First-principles data

SevenNet-l3i5 (machine-learned potential) run on Pb₃Se₂Te (Immm, no. 71) finished: mean atomic volume = 31.8 Å3/atom
PET-MAD-S 1.6 (machine-learned potential) run on Cs₂HfF₆ (P3̄m1, no. 164) finished: mean atomic volume = 19.3 Å3/atom [observed: volume 19.65 Å³/atom (diffraction)]
MACE-MPA-0+D3(BJ) (machine-learned potential) run on WSTe (Cm, no. 8) finished: mean atomic volume = 21.3 Å3/atom
GGA-PBE run on Au finished: mean atomic volume = 17.9 Å3/atom [observed: volume 16.96 Å³/atom (diffraction)]